Calculated properties

Q: What does r²SCAN give for ilmenite-type MgGeO3 [R-3]?
A: The mean electronic relative permittivity is 3.379, the long-wavelength refractive index (mean over directions) is 1.838 and the birefringence (extraordinary less ordinary index) is -0.081.
In the lab, MgGeO3 (phase not stated) shows a refractive index of 1.755 (at 589 nm, middle principal value).

Q: What does r²SCAN give for orthorhombic Cd2Mg2STe3 [Amm2]?
A: The mean electronic relative permittivity is 5.787 and the long-wavelength refractive index (mean over directions) is 2.406.

Task: estimate the GGA-PBEsol result for tetragonal BeLiAgGeS4 [I-4] (remark: doubtful).
Answer: mean electronic relative permittivity 6.380 and long-wavelength refractive index (mean over directions) 2.526

Q: What does r²SCAN+D3(BJ)-ATM give for scheelite-type LuVO4 [I41/a] (+0.5% biaxial strain in the (110) plane)?
A: The mean electronic relative permittivity is 4.826 and the long-wavelength refractive index (mean over directions) is 2.197.

Q: What does GGA-PBEsol give for orthorhombic GaAl2P2N [Imm2] (remark: doubtful)?
A: The mean electronic relative permittivity is 9.482 and the long-wavelength refractive index (mean over directions) is 3.079.

Task: estimate the GGA-PBEsol result for orthorhombic BaTl2S2Se2 [Cccm] (remark: doubtful).
Answer: mean electronic relative permittivity 8.035 and long-wavelength refractive index (mean over directions) 2.835

Task: estimate the AK13 result for orthorhombic LiO2Cl [Cmcm].
Answer: mean electronic relative permittivity 2.314 and long-wavelength refractive index (mean over directions) 1.521

Task: estimate the r²SCAN result for K2Rb2SeTe [R3m].
Answer: mean electronic relative permittivity 3.168, long-wavelength refractive index (mean over directions) 1.780 and birefringence (extraordinary less ordinary index) 0.000

Task: estimate the r²SCAN+D3(BJ) result for Ca5B3O9F [Cm] (+0.75% uniaxial strain along [010]).
Answer: mean electronic relative permittivity 2.784 and long-wavelength refractive index (mean over directions) 1.669

Task: estimate the r²SCAN+D3(BJ) result for monoclinic Cs3RbCu2As2 [Pm] (remark: doubtful).
Answer: mean electronic relative permittivity 6.116 and long-wavelength refractive index (mean over directions) 2.473

Task: estimate the GGA-PBEsol result for KTaO3 [Pm-3m] (-1.2% uniaxial strain along [001]).
Answer: mean electronic relative permittivity 5.441, long-wavelength refractive index (mean over directions) 2.333 and birefringence (extraordinary less ordinary index) -0.009
Measurements on unstrained KTaO3 (Pm-3m) find an electronic permittivity of 4.592 and a refractive index of 2.152 (single crystal, refractive index at 1539 nm).

Q: What does GAM give for trigonal CsInW2O8 [P-3m1] ((10-10)-plane biaxial strain: -1%)?
A: The mean electronic relative permittivity is 2.771 and the long-wavelength refractive index (mean over directions) is 1.665.